First-principles data

Calculations on MgSnF<sub>6</sub> [R-3] with HSE06 yield a calculated minimum vertical gap between the valence and conduction bands of 7.79 eV. With r²SCANh, we obtain for Mg7HgZn16S24 [Pm] a calculated fundamental gap including spin–orbit effects of 3.45 eV, a ρ<sub>calc</sub> of 3.65 g/cm^3 and a ΔE vs. competing phases of 17 meV/atom. With r²SCAN+rVV10, we obtain for Th<sub>3</sub>Pd<sub>4</sub> [R-3] a ρ<sub>calc</sub> of 11.87 g/cm^3, a ΔE vs. competing phases of 9 meV/atom, a cohesive energy of 6.07 eV per atom and a density of states at the Fermi energy of 0.69 per eV per atom. With r2SCAN, we obtain for a (2 2 1) slab of Ca<sub>4</sub>OsN<sub>4</sub> [P-1] a WF of 2.60 eV. Calculations on NbMoB [Cmcm] with r2SCAN yield a ρ<sub>calc</sub> of 8.55 g/cm^3, a ΔE vs. competing phases of 180 meV/atom, a cohesive energy of 6.50 eV per atom and a density of states at the Fermi energy of 0.29 per eV per atom. Calculations on Zr3AgN [Pm-3m] with r2SCAN yield a calculated bandgap energy of 0.00 eV. With HSE06, we obtain for CdGa<sub>4</sub>P<sub>4</sub>S [R3m] a calculated minimum vertical gap between the valence and conduction bands of 2.41 eV and a calculated fundamental gap including spin–orbit effects of 2.32 eV. Calculations on BaLaAlO<sub>4</sub> [P2<sub>1</sub>2<sub>1</sub>2<sub>1</sub>] with r²SCAN+rVV10 yield a ρ<sub>calc</sub> of 5.90 g/cm^3, a ΔE vs. competing phases of -13 meV/atom and a cohesive energy of 6.56 eV per atom. With r2SCAN, we obtain for Sr<sub>2</sub>La<sub>8</sub>TiSi<sub>5</sub>O<sub>26</sub> [P1] a net magnetic moment μ of 0.00 Bohr magnetons per atom. With r2SCAN, we obtain for Hf2Ti3Ga4 [Cmcm] (remark: the magnetic order is undecided) a net magnetic moment μ of 0.00 Bohr magnetons per atom. With r2SCAN, we obtain for Na<sub>2</sub>CdS<sub>2</sub> [P3m1] (gap: HSE06, wavelength: 589, thickness: 500) a calculated E<sub>P</sub> at the smallest direct gap of 1.76 eV. With r2SCAN, we obtain for Cu2BeSnS4 [I-42m] a net magnetic moment μ of 0.00 Bohr magnetons per atom. With r²SCAN+rVV10, we obtain for the (10-12) surface of Ni2Sn [P63/mmc] (no spin) a surface energy γ of 1.51 J/m2. With r2SCAN, we obtain for the Va<sub>O</sub><sup>×</sup> defect in Mg<sub>2</sub>IrO<sub>4</sub> [C222<sub>1</sub>] (O-rich) an E<sub>form</sub> of 3.62 eV. Calculations on Y<sub>3</sub>ScO [Pm-3m] with r2SCAN yield a ρ<sub>calc</sub> of 4.64 g/cm^3, a ΔE vs. competing phases of 97 meV/atom, a cohesive energy of 5.04 eV per atom and a density of states at the Fermi energy of 0.87 per eV per atom. Calculations on GdBiSe<sub>3</sub> [R3m] with r2SCAN yield a volume of 30.1 Å3/atom. Calculations on ZrTe<sub>7</sub>S<sub>8</sub>O<sub>32</sub> [P1] with HSE06 yield a calculated fundamental gap including spin–orbit effects of 4.15 eV, a ρ<sub>calc</sub> of 3.89 g/cm^3 and a ΔE vs. competing phases of 121 meV/atom. With r²SCAN+rVV10, we obtain for Ti<sub>2</sub>ReOs [Fm-3m] a G-modulus of 117 GPa and an elastic modulus (E) of 305 GPa. With r2SCAN, we obtain for the (10-10) surface of MgTiN2 [P63/mmc] a WF of 3.23 eV. Calculations on K<sub>2</sub>Ge<sub>2</sub>O<sub>5</sub> [C2/c] with r2SCAN yield a high-frequency dielectric constant ε<sub>∞</sub> (r2SCAN) of 2.54. With r2SCAN, we obtain for HgCd<sub>2</sub>O<sub>3</sub> [R-3m] an E<sub>f</sub> of -0.98 eV per atom. With HSE06, we obtain for Na<sub>4</sub>WO<sub>5</sub> [P-1] a calculated bandgap energy of 5.04 eV. With r2SCAN, we obtain for a (1 0 -1) slab of V<sub>4</sub>Al<sub>5</sub> [C2/m] a surface energy γ of 1.85 J/m2. With r2SCAN, we obtain for Lu<sub>17</sub>Al<sub>6</sub>MoO<sub>36</sub> [P1] a calculated bandgap energy of 2.41 eV. Calculations on Hf<sub>2</sub>Al<sub>4</sub>C<sub>5</sub> [P6<sub>3</sub>mc] with r2SCAN yield a volume of 11.8 Å3/atom. With r²SCAN0, we obtain for baddeleyite-type HfO<sub>2</sub> an E<sub>f</sub> of -3.88 eV per atom. In experiments on it, the formation enthalpy is -1145 kJ/mol, or -3.955 eV/atom (298 K, Barin thermochemical tables). With PBE0, we obtain for AlTa<sub>2</sub>O<sub>6</sub> [P4<sub>2</sub>/mnm] a calculated minimum vertical gap between the valence and conduction bands of 2.29 eV, a calculated fundamental gap including spin–orbit effects of 2.18 eV, a ρ<sub>calc</sub> of 8.39 g/cm^3 and a ΔE vs. competing phases of 44 meV/atom. Calculations on I-phase Cu<sub>2</sub>MoS<sub>4</sub> with HSE06 yield a calculated bandgap energy of 1.89 eV. Calculations on Mo3N2 [R-3m] with r2SCAN yield an E<sub>f</sub> of -0.43 eV per atom. Calculations on RbZn2(BO3)Cl2 [R32] with HSE06 yield a volume of 22.0 Å3/atom. With r²SCANh, we obtain for Cu<sub>16</sub>Zn<sub>8</sub>Sn<sub>7</sub>NbS<sub>32</sub> [Cm] an E<sub>f</sub> of -0.62 eV per atom. With HSE06, we obtain for Bi2Se2S [Pnma] a calculated bandgap energy of 1.52 eV.